{"formula": "yttrium fluoroselenide", "sg": "R-3m", "xc": "r²SCAN", "mass density [g/cc]": 4.727, "average nearest-neighbor distance [Å]": 2.345, "cell parameter a [Å]": 4.688, "lattice constant c [Å]": 20.69, "mean distance d_avg of the 4 nearest atoms from the Se site [Å]": 2.851}
{"formula": "rock-salt zirconium carbide", "sg": "Fm-3m", "xc": "PBEsol", "mass density [g/cc]": 6.740, "average nearest-neighbor distance [Å]": 2.334, "cell parameter a [Å]": 4.668, "mean distance d_avg of the 6 nearest atoms from the Zr site [Å]": 2.334, "experimental value": "density = 6.46 g/cm³ (fcc), a = 4.699 Å (polycrystal, 11.7 wt% C including 0.18 free carbon)"}
{"formula": "3C-SiC", "sg": "F-43m", "case": "+0.5% biaxial strain in the (001) plane", "xc": "PBEsol", "mass density [g/cc]": 3.183, "average nearest-neighbor distance [Å]": 1.894, "distance from silicon to the closest atom in its first coordination shell [Å]": 1.894, "distance from silicon to the furthest atom in its first coordination sphere [Å]": 1.894, "relative change in the (001) interplanar spacing [%]": -0.360, "experimental value": "unstrained SiC (β, face-centered cubic, F-43m): density = 3.22 g/cm³ (X-ray density)"}
{"formula": "TiAg3", "sg": "P4/mmm", "xc": "r²SCAN", "mass density [g/cc]": 9.021, "average nearest-neighbor distance [Å]": 2.851, "cell parameter a [Å]": 2.851, "lattice constant c [Å]": 8.413, "mean distance d_avg of the 12 nearest atoms from the Ag site [Å]": 2.896}
{"formula": "ordered Mg0.5Zn0.5Se", "sg": "P-4m2", "xc": "PBEsol", "mass density [g/cc]": 4.241, "average nearest-neighbor distance [Å]": 2.483, "average distance d_avg from Zn to the 4 nearest atoms [Å]": 2.459, "average distance d_avg from Mg to the 4 nearest atoms [Å]": 2.555}
{"formula": "antifluorite beryllium carbide", "case": "-1.5% (001) biaxial strain", "xc": "PBEsol", "mass density [g/cc]": 2.555, "average nearest-neighbor distance [Å]": 1.851, "distance from beryllium to the closest atom in its first coordination shell [Å]": 1.851, "distance from beryllium to the furthest atom in its first coordination sphere [Å]": 1.851, "relative change in the (001) interplanar spacing [%]": 0.109, "experimental value": "unstrained Be2C (Fm-3m): density = 2.42 g/cm³"}
{"formula": "sphalerite (zinc sulfide)", "case": "-2% (001) biaxial strain", "xc": "PBEsol", "mass density [g/cc]": 4.295, "average nearest-neighbor distance [Å]": 2.305, "distance from sulfur to the closest atom in its first coordination shell [Å]": 2.305, "distance from sulfur to the furthest atom in its first coordination sphere [Å]": 2.305, "experimental value": "unstrained ZnS (F-43m): density = 4080 kg/m³ (polycrystal, standard CVD)"}
{"formula": "rutile tin dioxide", "case": "Pnnm starting model", "xc": "PBEsol", "mass density [g/cc]": 6.846, "average nearest-neighbor distance [Å]": 2.066, "cell parameter a [Å]": 4.770, "lattice constant c [Å]": 3.213, "closest interatomic contact involving tin [Å]": 2.066, "experimental value": "density = 7.02 g/cm³ (cassiterite, specific gravity), a = 4.74 Å"}
{"formula": "AuCd-type MoIr", "xc": "PBEsol", "mass density [g/cc]": 16.48, "average nearest-neighbor distance [Å]": 2.701, "cell parameter a [Å]": 4.409, "lattice parameter b [Å]": 2.745, "lattice constant c [Å]": 4.797, "mean distance d_avg of the 12 nearest atoms from the Mo site [Å]": 2.737, "experimental value": "a = 4.429, b = 2.752, c = 4.804 Å (polycrystal, X-ray powder diffraction, on the paper's own axes)"}
{"formula": "ordered Cd0.5Zn0.5S", "sg": "P3m1", "xc": "PBEsol", "mass density [g/cc]": 4.580, "average nearest-neighbor distance [Å]": 2.373, "cell parameter a [Å]": 3.938, "lattice constant c [Å]": 6.532, "mean distance d_avg of the 4 nearest atoms from the Cd site [Å]": 2.492}
{"formula": "LaCdGe", "sg": "P63mc", "xc": "PBEsol", "mass density [g/cc]": 7.268, "average nearest-neighbor distance [Å]": 2.844, "cell parameter a [Å]": 4.496, "lattice constant c [Å]": 8.458, "mean distance d_avg of the 3 nearest atoms from the Cd site [Å]": 2.596}
{"formula": "cubic boron arsenide", "case": "+1.6% [001] uniaxial strain", "xc": "PBEsol", "mass density [g/cc]": 5.201, "average nearest-neighbor distance [Å]": 2.072, "distance from arsenic to the closest atom in its first coordination shell [Å]": 2.072, "distance from arsenic to the furthest atom in its first coordination sphere [Å]": 2.072, "mean transverse normal strain [%]": -0.310, "experimental value": "unstrained BAs (F-43m): density = 5.22 g/cm³"}
{"formula": "antifluorite Rb2S", "sg": "Fm-3m", "case": "+0.75% uniaxial strain along [001]", "xc": "r²SCAN", "mass density [g/cc]": 2.861, "average nearest-neighbor distance [Å]": 3.370, "distance from sulfur to the closest atom in its first coordination shell [Å]": 3.370, "distance from sulfur to the furthest atom in its first coordination sphere [Å]": 3.370, "mean transverse normal strain [%]": -0.205, "experimental value": "unstrained Rb2S (Fm-3m): density = 2.9 g/cm³"}
{"formula": "In3P2N", "sg": "I-4m2", "xc": "PBEsol", "mass density [g/cc]": 5.370, "average nearest-neighbor distance [Å]": 2.378, "cell parameter a [Å]": 3.963, "lattice constant c [Å]": 16.55, "mean distance d_avg of the 4 nearest atoms from the N site [Å]": 2.251}
{"formula": "MgCu2-type LuAl2", "xc": "PBEsol", "mass density [g/cc]": 6.736, "average nearest-neighbor distance [Å]": 2.868, "cell parameter a [Å]": 7.672, "mean distance d_avg of the 16 nearest atoms from the Lu site [Å]": 3.216, "experimental value": "density = 6.552 g/cm³ (X-ray density), a = 7.744 Å (powder XRD)"}
{"formula": "NaAs3", "sg": "R-3m", "xc": "PBEsol", "mass density [g/cc]": 3.109, "average nearest-neighbor distance [Å]": 2.444, "cell parameter a [Å]": 5.148, "lattice constant c [Å]": 17.30, "mean distance between the As site and its first-shell neighbors [Å]": 2.245}
{"formula": "Ti2InB", "sg": "P6_3/mmc", "xc": "PBEsol", "mass density [g/cc]": 5.816, "average nearest-neighbor distance [Å]": 2.397, "cell parameter a [Å]": 3.190, "lattice constant c [Å]": 14.34, "mean distance d_avg of the 6 nearest atoms from the B site [Å]": 2.184}
{"formula": "CaPb3Se4", "sg": "Pm-3m", "xc": "PBEsol", "mass density [g/cc]": 7.301, "average nearest-neighbor distance [Å]": 3.029, "cell parameter a [Å]": 6.058, "average distance d_avg from Ca to the 6 nearest atoms [Å]": 3.029, "average distance d_avg from Pb to the 6 nearest atoms [Å]": 3.029}
{"formula": "indium", "sg": "R-3m", "xc": "r²SCAN", "mass density [g/cc]": 5.829, "average nearest-neighbor distance [Å]": 2.899, "cell parameter a [Å]": 8.009, "lattice constant c [Å]": 21.20, "mean distance between the In site and its first-shell neighbors [Å]": 3.020, "experimental value": "In (distorted ccp, I4/mmm): density = 7.31 g/cm³"}
{"formula": "CaCd3O4", "sg": "Pm-3m", "xc": "PBEsol", "mass density [g/cc]": 6.967, "average nearest-neighbor distance [Å]": 2.360, "cell parameter a [Å]": 4.720, "average distance d_avg from Cd to the 6 nearest atoms [Å]": 2.360, "average distance d_avg from Ca to the 6 nearest atoms [Å]": 2.360}
{"formula": "BaHg", "sg": "R-3m", "xc": "PBEsol", "remark": "doubtful", "mass density [g/cc]": 8.209}
{"formula": "MoP", "sg": "I41md", "xc": "PBEsol", "mass density [g/cc]": 7.429, "average nearest-neighbor distance [Å]": 2.437, "cell parameter a [Å]": 3.194, "lattice constant c [Å]": 11.12, "mean distance d_avg of the 6 nearest atoms from the Mo site [Å]": 2.443, "experimental value": "MoP (P-6m2): density = 7.34 g/cm³"}
{"formula": "HfNbC2", "sg": "I4_1/amd", "xc": "PBEsol", "mass density [g/cc]": 10.60, "average nearest-neighbor distance [Å]": 2.257, "cell parameter a [Å]": 4.520, "lattice constant c [Å]": 9.057, "mean distance d_avg of the 6 nearest atoms from the Nb site [Å]": 2.259}
{"formula": "stannite copper zinc germanium sulfide", "sg": "I-42m", "xc": "PBEsol", "mass density [g/cc]": 4.485, "average nearest-neighbor distance [Å]": 2.268, "cell parameter a [Å]": 5.257, "lattice constant c [Å]": 10.54, "mean distance d_avg of the 4 nearest atoms from the S site [Å]": 2.279, "experimental value": "density = 4.354 g/cm³ (stannite, 300 K, X-ray), a = 5.34 Å"}